černýite (copper cadmium tin sulphide), (001)-plane biaxial strain: -1.2% by DFT (r2SCAN) => E_strained − E_unstrained 1.568 meV atom⁻¹, average in-plane stress (tensile positive) -0.937 GPa
GeSSe, sheet, +3% biaxial strain in its plane by DFT (LDA) (remark: doubtful) => VBM depth below vacuum 6.4 eV
SnSiO4 (P-421m) by rigid-ion Morse (force field) => isotropic shear modulus μ (Hill approximation) 121.9 GPa, E_Hill 314.4 GPa, elastic constant C11 377.3 GPa, elastic constant C12 169.1 GPa, elastic constant C13 160.6 GPa, elastic constant C33 535.2 GPa
palladium cobalt oxide delafossite by PBE+U => density of states within about 0.2 eV of the Fermi energy 0.943 states/eV per atom, Fermi velocity averaged over the Fermi surface 2.025 10⁵ m/s
InAlP2 (No. 160), (0001)-plane biaxial strain: +1% by DFT-PBE => out-of-plane strain normal to (0001) -0.523 %
lead monotelluride (No. 194), (0001)-plane biaxial strain: -1.5% by CHGNet 0.3.0 (machine-learned potential) => lowest ω_opt(Γ) (< 0 if imaginary) 15.54 cm⁻¹
Mn4SiGe3 (No. 146) by PET-OMat-S (machine-learned potential) (remark: without LO-TO splitting) => highest optical phonon frequency at Γ 378 cm⁻¹
Nb2CrP (No. 5) by DFT-PBE => volume 15 Å³/atom
sodium metaantimonite (No. 99) by DFT-PBEsol => density 4.928 g/cm3, mean NN distance 2.139 angstrom, smallest first-neighbour distance of antimony 2.091 angstrom, longest Sb–neighbour distance in the first coordination sphere 2.091 angstrom
rock-salt rubidium iodide by DFT (r2SCAN) => hole effective mass (harmonic mean over directions) 1.217 mₑ
PdS2, sheet by GLLB-SC => me* 0.61 mₑ
WC-type molybdenum monophosphide by DFT-PBE => density of states within about 0.2 eV of the Fermi energy 0.406 states/eV per atom, Fermi velocity averaged over the Fermi surface 6.005 10⁵ m/s
CaPbF4 (No. 129) by PBE+D3(BJ) => calculated band gap 4.2 eV
CaMgNb2P4 (No. 123) by MACE-MPA-0 (machine-learned potential) (remark: without LO-TO splitting) => highest optical phonon frequency at Γ 420 cm⁻¹
manganous oxide (No. 166), (0001)-plane biaxial strain: -0.5% by DFT-PBEsol => me* 0.32 mₑ
WV3N4 (P-3m1) by DFT-PBEsol => volume 9 Å³/atom
tetragonal perovskite barium titanium oxide, -3% strain along the [001] axis, no transverse cell relaxation by DFT-PBE (remark: without LO-TO splitting) => highest optical phonon frequency at Γ 531 cm⁻¹ [expt.: unstrained BaTiO3 (P4mm): highest zone-centre phonon 515 cm⁻¹ (single crystal, Raman)]
CaZn2 (No. 74), at 1 gigapascals by DFT-PBEsol => unit-cell parameter a 4.484 angstrom, unit-cell edge length b 7.191 angstrom, unit-cell parameter c 7.342 angstrom, density 4.793 g/cm3, mean NN distance 2.734 angstrom, smallest first-neighbour distance of calcium 3.059 angstrom [expt.: CaZn2 (Imma): a = 4.591, b = 7.337, c = 7.667 Å (on the paper's own axes)]
Pb3HfSn2O9 (No. 65) by DFT (r2SCAN) (remark: doubtful) => hole effective mass (harmonic mean over directions) 1.742 mₑ
SnTiO3 (No. 38) by DFT-PBE => hole effective mass (harmonic mean over directions) 0.468 mₑ
SnZn3Se4 (P4/mmm) by DFT-PBE => density 6.078 g/cm3, mean NN distance 2.656 angstrom, unit-cell parameter a 3.957 angstrom, unit-cell parameter c 11.01 angstrom, average distance from the Se site to its 6 nearest neighbors 2.782 angstrom
dimanganese phosphide (No. 189), ferromagnetic by DFT (r2SCAN) => density of states within about 0.2 eV of the Fermi energy 0.630 states/eV per atom, spin polarization near EF -78.53 %, largest atomic spin magnetic moment 3.124 μB [expt.: Mn2P (hexagonal, P-62m): ordered moment 1.68 μB (for Mn, 4.2 K, Mn II site)]
Bh CoPt, at 8 gigapascals by vdW-DF-C09 => magnetic moment per atom 1.1 μB/atom [expt.: CoPt (tetragonal, P4/mmm) at ambient pressure: saturation moment per atom 1.18 μB]
InGa2AlP4 (No. 6) by DFT (LDA) => ΔHf -0.4 eV per atom